DFT (r2SCAN) run on LaPdBN (space group P4/nmm, #129) finished: atomic volume = 14.5 Å³/atom
DFT (r2SCAN) run on Y4RhAg3 (space group P4/mmm, #123) finished: atomic volume = 22.8 Å³/atom
DFT (r2SCAN) run on K3MnN3 (space group C2/m, #12) finished: atomic volume = 17.6 Å³/atom
DFT (r2SCAN) run on Zr3NiC (space group Cmcm, #63) finished: atomic volume = 16.8 Å³/atom
DFT (r2SCAN) run on Au8InSb4 (space group P-1, #2) finished: atomic volume = 22.4 Å³/atom
r2SCAN+rVV10 run on PtTe2S6 (space group C2/m, #12) finished: atomic volume = 23.9 Å³/atom
DFT (r2SCAN) run on Ti2AlB2 (space group Cmmm, #65) finished: atomic volume = 11.3 Å³/atom
DFT (r2SCAN) run on Mg6RhAu5 (space group Cmmm) finished: atomic volume = 17.0 Å³/atom
DFT (r2SCAN) run on La9Ru4In5 (space group I4/mmm, #139) finished: atomic volume = 27.5 Å³/atom
DFT (r2SCAN) run on Sc4ZrCu (space group P4/mmm) finished: atomic volume = 22.1 Å³/atom
DFT (r2SCAN) run on BaNiSn2 (space group Cmcm, #63) finished: atomic volume = 26.2 Å³/atom
r2SCAN+rVV10 run on TiTa2Se6 (space group C2/m, #12) finished: atomic volume = 22.6 Å³/atom
DFT (r2SCAN) run on DyZn2 (space group Imma, #74) finished: atomic volume = 19.5 Å³/atom
r2SCAN+U run on CrTa2O5N (space group P1) finished: atomic volume = 11.2 Å³/atom
DFT (r2SCAN) run on Au4Be3 (space group I4/mmm) finished: atomic volume = 13.5 Å³/atom
DFT (r2SCAN) run on ordered Mg0.5Zn0.5TeO3 (space group C2/c, #15) finished: atomic volume = 14.4 Å³/atom
DFT (r2SCAN) run on Ba2LaNpO6 (space group P2_1/c, #14) finished: atomic volume = 17.5 Å³/atom
DFT (r2SCAN) run on MgIn6Sn5 (space group Cmmm, #65) finished: atomic volume = 26.2 Å³/atom
DFT (r2SCAN) run on Sc7Mg2 (space group P-31m, #162) finished: atomic volume = 24.7 Å³/atom
r2SCAN+rVV10 run on KTl3In2I6 (space group C2/m, #12) finished: atomic volume = 41.8 Å³/atom
r2SCAN+rVV10 run on C8H22Al2F2N2O8P2 (space group P-1, #2) finished: atomic volume = 9.2 Å³/atom; vs measured: volume = 9.65 Å³/atom (293 K, diffraction)
r2SCAN+U+rVV10 run on Rb2KCrI6 (space group R-3, #148) finished: atomic volume = 41.7 Å³/atom
DFT (r2SCAN) run on Ag3SbSe3 (space group P2_1/c, #14) finished: atomic volume = 24.6 Å³/atom
DFT (r2SCAN) run on LuY5S6 (space group C2/m, #12) finished: atomic volume = 20.8 Å³/atom
DFT (r2SCAN) run on FeNi2Pd8 (space group C2/m, #12) finished: atomic volume = 14.1 Å³/atom
DFT (r2SCAN) run on Hg3AsS4Br (space group P6_3mc, #186) finished: atomic volume = 26.1 Å³/atom
DFT (r2SCAN) run on Cu8ZnGe2 (space group Immm, #71) finished: atomic volume = 12.8 Å³/atom
r2SCAN+rVV10 run on Rb2BiNpS4 (space group P2/m) finished: atomic volume = 28.6 Å³/atom
DFT (r2SCAN) run on Zr3SnB (space group Cmcm, #63) finished: atomic volume = 19.9 Å³/atom
r2SCAN+rVV10 run on Bi2CuMnSe5 (space group Cmc21) finished: atomic volume = 23.8 Å³/atom
DFT (r2SCAN) run on Rh5CuZn2B2 (space group P4/mbm, #127) finished: atomic volume = 12.2 Å³/atom
DFT (r2SCAN) run on Cu5Si2S7 (space group C2, #5) finished: atomic volume = 17.4 Å³/atom; vs measured: Cu5Si2S7 (Cc): volume = 17.54 Å³/atom (diffraction)